Simulation summary

compound & space group & system & method & remark & result & measured \\
\hline
Ti$_{3}$CrC$_{4}$ & R$\bar{3}$m & - & PBEsol+DMFT & - & maximum PM-phase persistent d-shell moment 0.636 μ_B; largest instantaneous d-electron local moment 2.008 μ_B & - \\
Nb$_{3}$Si$_{5}$C$_{8}$ & P3m1 & - & GGA-PBEsol & - & electronic DOS in a window of about ±0.4 eV centered on the Fermi energy 0.351 states/eV per atom & - \\
Zr4NiCu & P4/mcc & (101) surface, 8.0 Å film & HSE & doubtful: it includes the strain energy of another functional's geometry & E$_{surf}$ 1.77 J m⁻² & - \\
MnIr3Al2 & P-3m1 & - & GGA-PBEsol & - & average volume per atom 13.4 Å³ per atom & - \\
Y$_{6}$PtZn$_{5}$ & Cmmm & (0 1 0)-oriented surface, 22.3 Å thick layer & HSE & - & electronic DOS in a window of about ±0.2 eV centered on the Fermi energy 0.579 states/eV per atom & - \\
ZrTa$_{2}$Si$_{2}$ & P4/mbm & (1 0 0)-oriented surface, 10.3 Å thick layer & HSE & doubtful: it includes the strain energy of another functional's geometry & E$_{surf}$ 2.81 J m⁻² & - \\
CsAu2P & Cmcm & (010) surface, 21.6 Å film & GGA-PBEsol & - & CBM depth below vacuum 2.48 eV & - \\
Ba$_{3}$Y$_{4}$O$_{9}$ & R3 & Sb$_\text{Y}$ (site 3 of 4), 1/8 substitution & vdW-DF3-opt2 & - & calculated largest energy gap near the Fermi level 2.268 eV; calculated HOMO-LUMO gap 2.268 eV & undoped Ba3Y4O9 (R3): band gap = 5.59 eV (powder, diffuse reflectance) \\
yttrium tetraboride & P4/mbm & Mo$_\text{Y}$, 1/8 substitution & PET-OMat-S (machine-learned potential) & - & substitution energy 4.83 eV & - \\
FrGaP & Immm & (100) surface, 3.9 Å film & r²SCAN+SOC & - & calculated E$_{g}$^dir 1.785 eV & - \\
In$_{2}$CuAu$_{3}$Sn$_{3}$ & P3m1 & (11$\bar{2}$0)-oriented surface, 4.6 Å thick layer & r²SCAN+SOC & doubtful & electronic DOS in a window of about ±0.2 eV centered on the Fermi energy 0.424 states/eV per atom & - \\
LaPdRh$_{3}$Hg & R3m & - & LDA (VWN) & doubtful: it includes the strain energy of another functional's geometry & enthalpy of mixing ΔH$_{mix}$ from the F$\bar{4}$3m end members LaPd$_{4}$Hg and LaRh$_{4}$Hg 27.19 meV atom⁻¹ & - \\
europium oxybromide & P4/nmm & - & HSE & - & largest on-site spin moment 5.910 μ_B & - \\
HfFe$_{4}$Ge$_{6}$ & I$\bar{4}$2m & (0 0 1)-oriented surface, 8.6 Å thick layer & HSE & doubtful: it includes the strain energy of another functional's geometry & E$_{surf}$ 1.99 J m⁻² & - \\
Pb$_{2}$Cd$_{2}$S$_{3}$Te & Cm & (0 1 0)-oriented surface, 4.1 Å thick layer & r²SCAN & - & average nearest-neighbour interatomic distance 2.548 Å; film thickness measured between the outermost atomic centers 3.412 Å; smallest interatomic separation 2.451 Å & - \\
MgIrZn & Imma & - & r²SCAN & - & unit-cell edge length a 4.907 Å; b-axis lattice constant 5.528 Å; c 6.918 Å & - \\
MgIr$_{4}$ & I4/m & (1 1 0)-oriented surface, 17.2 Å thick layer & HSE & doubtful: it includes the strain energy of another functional's geometry & E$_{surf}$ 3.31 J m⁻² & - \\
BaCuSi & P$\bar{6}$m2 & - & AM05 & - & electronic DOS in a window of about ±0.2 eV centered on the Fermi energy 0.740 states/eV per atom; mean magnitude of the group velocity on the Fermi surface 3.947 10⁵ m/s & - \\
Ti$_{2}$Ge & P$\bar{6}$2m & (10$\bar{1}$0)-oriented surface, 6.0 Å thick layer & r²SCAN & - & E$_{surf}$ 2.32 J m⁻² & - \\
PtNi$_{6}$Sn & P$\bar{6}$m2 & neutral V$_\text{Ni}$ (site 2 of 2), 24-atom host supercell, chemical potentials taken from the elemental phases & r²SCAN & - & E$_{f}$ 0.80 eV & - \\
Nb$_{2}$V$_{3}$Fe & P6$_{3}$/mmc & neutral Fe$_\text{Nb}$, 36-atom supercell & LDA & - & electronic DOS in a window of about ±0.4 eV centered on the Fermi energy 1.084 states/eV per atom; spin polarization near E$_{F}$ 1.04 %; total magnetic moment per cell 3.315 μ_B; largest on-site spin moment 2.381 μ_B & - \\
Ru2PtAg & R3m & (11-20) surface, 5.4 Å film & r²SCAN+SOC & - & electronic DOS in a window of about ±0.2 eV centered on the Fermi energy 1.102 states/eV per atom & - \\
PtAg & R-3m & (10-11) surface, 9.6 Å film & HSEsol & doubtful: it includes the strain energy of another functional's geometry & E$_{surf}$ 1.49 J m⁻² & - \\
Sn$_{2}$SSe$_{3}$ & R$\bar{3}$m & nanosheet, number of layers: 1 & HSEsol & doubtful: this k-mesh is coarse for a metal & ionization potential (IP) 6.71 eV & - \\
HfFePd$_{6}$ & P6$_{3}$/mmc & Pt$_\text{Pd}$ (site 2 of 2), 1/24 substitution & GGA-PBEsol & - & substitution energy -0.24 eV & - \\
La$_{4}$SbP$_{2}$Se & P2/m & neutral P$_\text{i}$, 32-atom host supercell, chemical potentials taken from the elemental phases & r²SCAN & - & E$_{f}$ 1.57 eV & - \\
CoPt$_{3}$ & P4/mmm & - & r²SCAN & - & average volume per atom 14.4 Å³ per atom & CoPt3 (Pm-3m): volume = 14.06 Å³/atom (diffraction) \\
Cs$_{2}$CdNiF$_{6}$ & Fm$\bar{3}$m & - & mBJ & not the ground state & electron effective mass m* 1.63 m_e & - \\
Sc$_{2}$Ag$_{3}$Ga$_{2}$ & C2/m & Hg$_\text{Ga}$, 1/8 substitution & HSE & - & electronic DOS in a window of about ±0.4 eV centered on the Fermi energy 0.459 states/eV per atom & - \\
NbNi$_{7}$ & P$\bar{6}$m2 & neutral V$_\text{Ni}$ (site 1 of 3), 24-atom supercell & r²SCAN & doubtful: the average over energy may be far from the value at the Fermi level itself, and can even change the other way & electronic DOS in a window of about ±0.4 eV centered on the Fermi energy 1.359 states/eV per atom & - \\
Pt$_{8}$Zn$_{3}$ & C2/m & - & r²SCAN & - & average nearest-neighbor distance around Pt (CN = 12) 2.764 Å & - \\
In2Al2P3As & P3m1 & (11-20) surface, 10.1 Å film & HSE & - & calculated band gap E$_{g}$ 2.23 eV & - \\